Computed values

1. Ca4IBr7 in Cm: r²SCAN lattice constant a 13.33 Å, lattice constant b 8.752 Å, lattice constant c 9.554 Å, density 3.431 g/cm³, mean distance to the nearest neighbour 2.915 Å, β of the conventional cell 132.7 °
2. TiSiC2 in P3m1: PBE lattice constant a 3.200 Å, lattice constant c 10.65 Å, density 3.513 g/cm³, mean distance to the nearest neighbour 1.947 Å
3. hollandite Ir4KO8 in I4/m, (001) plane strained biaxially by -1%: PBE lattice constant a 9.981 Å, lattice constant c 3.226 Å, density 9.673 g/cm³, mean distance to the nearest neighbour 2.069 Å, shortest distance from Ir to its first shell of neighbours 1.963 Å, longest distance from Ir to its first shell of neighbours 2.081 Å; vs observed: unstrained Ir4KO8 (I4/m): a = 10.049, c = 3.15 Å (110 K, diffraction)
4. HNaO4Se in P21/c: r²SCAN lattice constant a 5.257 Å, lattice constant b 7.904 Å, lattice constant c 9.281 Å, density 3.094 g/cm³, mean distance to the nearest neighbour 1.555 Å, β of the conventional cell 111.7 °; vs observed: a = 5.295, b = 7.873 Å (diffraction structure determination, on the paper's own axes)